Calculated properties

Crystal; Method; Unit-cell edge length a [angstrom]; Cell parameter along the c axis [angstrom]; Density [g/cm3]; Mean nearest-neighbour (NN) spacing [angstrom]; Shortest O–neighbor distance in the first coordination shell [angstrom]; Largest O–ligand distance in the first coordination shell [angstrom]; observed
β-bismuth(III) oxide; r2SCAN meta-GGA; 7.851; 5.625; 8.926; 2.120; 2.114; 2.384; a = 7.73, c = 5.659 Å (diffraction), density 9.14 g/cm³ (β, tetragonal)